DFT results

As measured, ZnS (cubic, F-43m) at ambient pressure has a band gap of 3.67 eV (298 K).
Q: What does HSE06 give for hexagonal ZnS [#186] (at 10 gigapascals)?
A: The calculated band gap is 3.81 eV.

Task: estimate the r2SCAN result for orthorhombic ZrPdLi [#42].
Answer: calculated band gap 0.00 eV

Q: What does HSE06 give for Al6P5Sb [P3m1]?
A: The calculated band gap is 0.78 eV.

As measured, SnO2 (Pbcn) has a band gap of 3.74 eV (film, optical transmission).
Q: What does HSE06 give for alpha-PbO2-type SnO2 [Pbcn] (+2.4% biaxial strain in the (001) plane, other dimensions held)?
A: The calculated band gap is 2.62 eV.

Q: What does r2SCAN give for cubic TaRhAgCu [#216] (constrained to the TaRhCoCu lattice)?
A: The calculated band gap is 0.00 eV.

Task: estimate the HSE06 result for AgLaTe2 [R-3m].
Answer: calculated band gap 1.74 eV

Task: estimate the WC result for tetragonal LiZn$_{2}$GaS$_{4}$ [#121].
Answer: calculated band gap 2.40 eV

In experiments on SrS2 (C2/c), the band gap is 2.47 eV (nanostructure, diffuse reflectance).
Task: estimate the r2SCAN result for monoclinic SrS$_{2}$ [#15].
Answer: calculated band gap 1.74 eV

Task: estimate the r2SCAN result for rhombohedral ScInO [#166].
Answer: calculated band gap 0.00 eV

Task: estimate the HSE06 result for tetragonal Rb$_{6}$Au$_{4}$BrCl [#139].
Answer: calculated band gap 1.18 eV

Experimentally, CaTe (Fm-3m) at ambient pressure has an optical gap of 4.1 eV.
Q: What does GW (G₀W₀@HSE06) give for rock-salt CaTe (at 1.5 gigapascals)?
A: The calculated band gap is 3.07 eV.

Measurements on unstrained Y2O3 (Ia-3) find a band gap of 5.6 eV (approximate value).
Task: estimate the HSE06 result for A-type Y$_{2}$O$_{3}$ ([1$\bar{1}$00] axis strained uniaxially by +2.25%).
Answer: calculated band gap 5.68 eV

Q: What does MS2 give for rhombohedral BeZnS$_{2}$ [#160] ((0001) biaxial strain, ε = +0.8%)?
A: The calculated band gap is 3.28 eV.

Task: estimate the HSE06+D3(BJ) result for monoclinic Pt$_{2}$BrCl$_{5}$I$_{2}$ [#8] (remark: doubtful).
Answer: calculated band gap 1.35 eV

When unstrained CdSnO3 (ilmenite, R-3) is measured, the band gap is 3.07 eV.
Q: What does evGW0@r²SCAN give for ilmenite CdSnO3 [R-3] (+1.5% uniaxial strain along [11-20], other dimensions held)?
A: The calculated band gap is 2.53 eV.

Q: What does MS2 give for tetragonal BeIn$_{2}$SiN$_{4}$ [#121]?
A: The calculated band gap is 1.45 eV.

Q: What does revM06 give for K2PtP2 [Cmcm]?
A: The calculated band gap is 2.93 eV.

Q: What does MS-B86bl give for monoclinic AlB$_{2}$N$_{3}$ [#8] (at 4 gigapascals)?
A: The calculated band gap is 3.04 eV.

Task: estimate the BLYP result for rhombohedral MgAl$_{2}$HfO$_{6}$ [#146] (constrained to the MgGa$_{2}$HfO$_{6}$ lattice).
Answer: calculated band gap 4.52 eV

Q: What does HSE12s+SOC give for tetragonal MgVPb [#129] (at 4 gigapascals)?
A: The calculated band gap is 0.00 eV.

When BaSnO3 (Pm-3m) is measured, the band gap is 2.99 eV (cubic perovskite, single crystal, 300 K, optical absorption).
Q: What does PBEsol give for cubic BaSnO3 [Pm-3m]?
A: The calculated band gap is 0.85 eV.

Task: estimate the HSE06+D3(BJ) result for hexagonal Mo₂HfWS₈ [#187].
Answer: calculated band gap 0.00 eV

Q: What does r²SCAN+D3(BJ)-ATM give for cubic LiTaF$_{6}$ [#225]?
A: The calculated band gap is 6.95 eV.

In the lab, unstrained In2O3 (cubic, Ia-3) shows a band gap of 2.8 eV.
Q: What does HSE06 give for rhombohedral In$_{2}$O$_{3}$ [#148] (sheared by +2.25% between the [11$\bar{2}$0] and [1$\bar{1}$00] axes)?
A: The calculated band gap is 2.72 eV.